Computed values

Task: estimate the GW (G0W0@PBE) result for Ga2SeS (P-6m2).
Answer: calculated lowest direct bandgap 2.101 eV

Q: What does HSE06@PBE give for Ga2PAs (Pmc21) (+2.4% uniaxial strain along [010])?
A: The calculated lowest direct bandgap is 1.365 eV.
In the lab, GaP0.5As0.5 (alloy, F-43m) shows a smallest direct gap of 2.04 eV (polycrystal, 1e+17 carriers per cm³, 300 K, electroreflectance).

Q: What does GW (G0W0@PBE) give for SnO2 (I41/amd) (lattice parameters set to TiO2 values)?
A: The calculated lowest direct bandgap is 6.790 eV.
When SnO2 (P42/mnm) is measured, the band gap is 3.6 eV (n-type).

Q: What does PBE0 give for TlAlSb2 (P-4m2) (strained +3% in shear between [100] and [001]) (remark: doubtful: the k-mesh, or the interpolation on it, may be too coarse)?
A: The calculated lowest direct bandgap is 0.902 eV.

Task: estimate the GLLB-SC result for SnSiO4 (Cmmm).
Answer: calculated lowest direct bandgap 4.588 eV

Q: What does PBE0@PBE give for In3Ga2Al3P8 (Cm) ((001) plane strained biaxially by -0.75%)?
A: The calculated lowest direct bandgap is 2.798 eV.

Q: What does HSE06@PBE give for norsethite BaMgC2O6 (R-3m) ((10-10) plane strained biaxially by +1.5%)?
A: The calculated lowest direct bandgap is 6.232 eV.

Task: estimate the HSE06@PBE result for Rb2SiF6 (Fm-3m) (-1% uniaxial strain along [111]).
Answer: calculated lowest direct bandgap 9.595 eV

Q: What does PBEsol give for rock-salt RbBr (Fm-3m)?
A: The calculated lowest direct bandgap is 4.218 eV.
As measured, RbBr (Fm-3m) has a band gap of 7.4 eV (rocksalt).

Task: estimate the PBE result for GaPSe4 (I-4) ((001) plane strained biaxially by -3.6%).
Answer: calculated lowest direct bandgap 1.873 eV

Q: What does HSE06@PBE give for AlB3N4 (C2/m)?
A: The calculated lowest direct bandgap is 4.478 eV.

Task: estimate the HSE06@PBE result for epsilon-MoO3 (uniaxially strained by +0.5% along [010]).
Answer: calculated lowest direct bandgap 4.230 eV
When MoO3 (orthorhombic alpha-MoO3, Pnma) is measured, the smallest direct gap is 3.2 eV (nanostructure, diffuse reflectance spectroscopy).

Task: estimate the GW (G0W0@PBEsol) result for GaP.
Answer: calculated lowest direct bandgap 2.725 eV
When GaP (F-43m) is measured, the smallest direct gap is 2.78 eV (298 K, at zone centre).

Q: What does HSE06@PBE give for Hf3Zr3N4O6 (Cm) (strained +2.25% in shear between [001] and [100])?
A: The calculated lowest direct bandgap is 4.430 eV.

Task: estimate the LDA result for HfSnZr2O6S2 (Fmm2).
Answer: calculated lowest direct bandgap 1.927 eV

Task: estimate the r²SCAN+rVV10 result for In2AlP3 (P3m1) (lattice parameters set to In2AlAs3 values).
Answer: calculated lowest direct bandgap 1.081 eV

Q: What does rVV10 give for Ge2SbInTe5 (P3m1) (remark: doubtful: the gap is so narrow that the bands may be crossed or inverted)?
A: The calculated lowest direct bandgap is 0.510 eV.

Q: What does PBE0@PBE give for CaAl2ZrO6 (I-42m) (under an applied pressure of 5 GPa)?
A: The calculated lowest direct bandgap is 5.376 eV.

Task: estimate the HSE06@PBE result for Si5P6O25 (R-3).
Answer: calculated lowest direct bandgap 7.591 eV

Q: What does PBEsol give for GeSi2N4 (Pm)?
A: The calculated lowest direct bandgap is 4.067 eV.

Q: What does HSEsol give for HfWO5 (Amm2) (remark: doubtful: the step to a band edge, which was taken from another method's bands, may not hold here)?
A: The calculated lowest direct bandgap is 1.156 eV.

Q: What does revPBE give for an isolated sheet of MoTe2?
A: The calculated lowest direct bandgap is 0.971 eV.

Task: estimate the PBE result for rock-salt PbSe (Fm-3m) (uniaxially strained by -3% along [111]).
Answer: calculated lowest direct bandgap 0.394 eV
As measured, unstrained PbSe (rocksalt, Fm-3m) has a smallest direct gap of 0.29 eV (300 K, direct).

Q: What does HSE06@PBE give for Sb2S3 (Pnma)?
A: The calculated lowest direct bandgap is 1.710 eV.
In experiments on it, the smallest direct gap is 1.72 eV (single crystal, optical absorption).